| Compound | Space group | Case | Functional | Remark | Computed band gap [eV] | measured |
|---|---|---|---|---|---|---|
| tetragonal Ca2CrMoO8 | I-4m2, tetragonal | - | PBE | doubtful | 2.69 | - |
| tetragonal RbFe2Bi2 | I4/mmm, tetragonal | ferromagnetic | PBEsol | - | 0.00 | - |
| KSbO2 | C2/c | - | r2SCAN+rVV10 | - | 2.17 | - |
| orthorhombic ordered Cd0.25Zn0.75O | Amm2, orthorhombic | - | r2SCAN | - | 0.73 | Cd0.25Zn0.75O (alloy, P63mc): band gap 2.46 eV (film, near-band-edge luminescence) |
| cubic CrN | - | - | PBE | not the ground state | 0.00 | - |
| trigonal Hf2TiO6 | P-3m1, trigonal | - | SCAN | - | 2.27 | - |
| cubic ordered AlSb0.75P0.25 | P-43m, cubic | using the Ga4Sb3P cell parameters | r2SCAN | - | 1.22 | - |
| cubic AuCuNiSn | F-43m, cubic | - | TPSS | - | 0.00 | - |